Computed values

Crystal	Symmetry	Case	observed	Functional	Remark	Result
RbSc2SbS5	Fmmm	-	-	DFT-r2SCAN	-	energy of formation -1.57 eV per atom
La-Pd-Ga compound LaPdGa2	Cmcm	-	-	DFT-r2SCAN	-	calculated band gap 0.00 eV
AgAuS	P4122	-	-	DFT-r2SCAN	-	calculated band gap 2.19 eV
CsCrI3	Pnnm	-	-	r²SCAN+rVV10	-	energy of formation -1.09 eV per atom
LiSiBO4	I-4	-	volume = 9.29 Å³/atom (diffraction)	DFT-r2SCAN	-	volume 9.4 Å³ per atom
Zr3Ti2Si3 (zirconium titanium silicide)	P6_3/mcm	-	-	DFT-r2SCAN	-	energy of formation -0.89 eV per atom
CrP2O6	C2	-	-	r²SCAN+U	the magnetic order is undecided	net moment 0.44 μB per atom
Th-Pd-Al compound ThPdAl	P-62m	-	-	DFT-r2SCAN	-	density 9.46 g/cm³; energy above competing phases -60 meV/atom; cohesive energy 5.37 eV/atom; states at Fermi level 0.45 per eV per atom
Ti2B2C	R-3m	compare: mixture	-	RPBE	-	band gap in RPBE 0.00 eV
Na3Cr3TiO8 (sodium chromium titanium oxide)	R-3m	-	-	r²SCAN+U	-	volume 10.9 Å³ per atom
Sm3BiN	Pm-3m	-	-	PBEsol with Hubbard-I f levels	-	calculated gap in the Hubbard-I limit, where it is zero or a 4f level sets it 0.0 eV
RbGa4As2 (rubidium gallium arsenide)	Cmce	-	-	r²SCAN+rVV10	-	density 4.87 g/cm³; energy above competing phases 67 meV/atom; cohesive energy 3.04 eV/atom; states at Fermi level 0.20 per eV per atom
Au2In3Sb (gold indium antimonide)	I-42d	-	-	DFT-r2SCAN	-	density 9.77 g/cm³; cohesive energy 2.97 eV/atom; states at Fermi level 0.319 per eV per atom
CaH(NH2)	I4_1md	-	-	G₀W₀@r²SCAN	-	least direct gap by G0W0 from r2SCAN 6.97 eV; excess of the least direct gap over the band gap by G0W0 from r2SCAN 0.00 eV
Li2TeI4	Cmcm	-	-	r²SCAN+D4	-	energy of formation -0.72 eV per atom
CrCoB2	Pmc21	-	-	DFT-PBE	-	density 6.75 g/cm³; cohesive energy 5.79 eV/atom; states at Fermi level 0.58 per eV per atom
K2HfF6	Cmcm	-	-	DFT-HSE06	-	calculated band gap 9.16 eV
Ca2PBr	R-3m	-	-	r²SCAN+rVV10	-	net moment 0.00 μB per atom
Cs2LiScBr6 (cesium lithium scandium bromide)	Fm-3m	-	-	PET-OMAD	-	rise of pressure for each kelvin at fixed volume and 300 K by a learned potential 2.48 MPa/K
TlAgTeCl6	P312	-	-	r²SCAN+rVV10	-	net moment 0.00 μB per atom
LiMg2ReN4	Pmn21	-	-	DFT-PBE	-	calculated least direct gap 2.87 eV
Cr3SiN	Cmcm	-	-	DFT-r2SCAN	-	volume 11.2 Å³ per atom
MnPdCl6 (manganese palladium chloride)	P-31c	-	-	r²SCAN+U+rVV10	the magnetic order is undecided	net moment 0.00 μB per atom
Ni3H (nickel hydride)	P6_322	-	-	DFT-r2SCAN	-	volume 8.4 Å³ per atom